DFT results

trigonal Hf4ZrS5Se5 (space group P3m1), I-on-S substitution (site 2 of 5), 1 out of 15 | MGGAC (remark: doubtful: the moment doesn't fit the electron count, so bands are partly filled on this k-mesh) | calculated width of the largest electronic gap close to EF 0.810 eV | calculated ε(lowest unoccupied) − ε(highest occupied) 0.000 eV
monoclinic BeZnSe2 (space group Cm) | r²SCAN-L | calculated width of the largest electronic gap close to EF 2.758 eV | calculated ε(lowest unoccupied) − ε(highest occupied) 2.758 eV
rhombohedral TiRuO3 (space group R-3), neutral C interstitial defect, 40-site supercell | HSE | calculated width of the largest electronic gap close to EF 1.502 eV | calculated ε(lowest unoccupied) − ε(highest occupied) 1.502 eV
ilmenite-type MgGeO3 (space group R-3), Au substituting for Mg, 1 in 8 | r²SCAN | calculated width of the largest electronic gap close to EF 2.046 eV | calculated ε(lowest unoccupied) − ε(highest occupied) 0.000 eV [measured: undoped MgGeO3 (Pbca): optical gap 5.68 eV (polycrystal, 295 K, diffuse reflectance)]
cubic barium zirconate | r²SCAN | calculated width of the largest electronic gap close to EF 3.715 eV | calculated ε(lowest unoccupied) − ε(highest occupied) 3.715 eV [measured: band gap 5.1 eV (powder, UV-vis diffuse reflectance)]
spinel zinc gallate (space group Fd-3m), Re-on-Ga substitution, Re doping level: 25% | GGA-PBEsol (remark: doubtful: the moment doesn't fit the electron count, so bands are partly filled on this k-mesh) | calculated width of the largest electronic gap close to EF 2.113 eV | calculated ε(lowest unoccupied) − ε(highest occupied) 0.000 eV
Hg2ZnS3 (space group C2), Au substituting for Hg, 1 in 8 | HSE | calculated width of the largest electronic gap close to EF 1.477 eV | calculated ε(lowest unoccupied) − ε(highest occupied) 0.000 eV
monoclinic FePS (space group P21/c), Os-on-Fe substitution, 1 out of 12 | DD-RSH-CAM | calculated width of the largest electronic gap close to EF 0.623 eV | calculated ε(lowest unoccupied) − ε(highest occupied) 0.623 eV [measured: undoped FePS (arsenopyrite type, P21/c): band gap 0.25 eV (ceramic, thermal gap, from data above 500 K, resistivity versus temperature)]
monoclinic Hf3PtS8 (space group C2/m), As-on-S substitution (site 3 of 4), 1 out of 24 | HSE06+D3(BJ) (remark: doubtful) | calculated width of the largest electronic gap close to EF 0.806 eV
tetragonal manganese gallate (space group I-4) | mBEEF | calculated width of the largest electronic gap close to EF 1.303 eV | calculated ε(lowest unoccupied) − ε(highest occupied) 1.303 eV
ramsdellite-type titanium dioxide, W-on-Ti substitution, 1 out of 8 | B3LYP | calculated width of the largest electronic gap close to EF 2.684 eV | net spin magnetisation per cell 2 μB [measured: TiO2 (TiO2(B)): band gap 3.0 eV (n-type)]
tetragonal magnesium germanium arsenide (space group I-42d) | HISS | calculated width of the largest electronic gap close to EF 1.882 eV | calculated ε(lowest unoccupied) − ε(highest occupied) 1.882 eV
orthorhombic LaCN2F (space group Cmcm), As-on-N substitution, 1 out of 20 | GGA-PBEsol | calculated width of the largest electronic gap close to EF 2.050 eV | calculated ε(lowest unoccupied) − ε(highest occupied) 2.050 eV
B8 magnesium telluride, P-on-Mg substitution, 1 out of 24 | HSE | calculated width of the largest electronic gap close to EF 1.715 eV | calculated ε(lowest unoccupied) − ε(highest occupied) 0.000 eV [measured: undoped MgTe (phase not stated): band gap 3.49 eV]
tetragonal CsRbMg2Bi2 (space group P4mm), neutral Rb-site vacancy, 24-site supercell | r²SCAN+D3(BJ)-ATM | calculated width of the largest electronic gap close to EF 1.052 eV | calculated ε(lowest unoccupied) − ε(highest occupied) 0.000 eV
monoclinic SnPt3Se8 (space group C2/m) | r²SCANh | calculated width of the largest electronic gap close to EF 0.516 eV | calculated ε(lowest unoccupied) − ε(highest occupied) 0.516 eV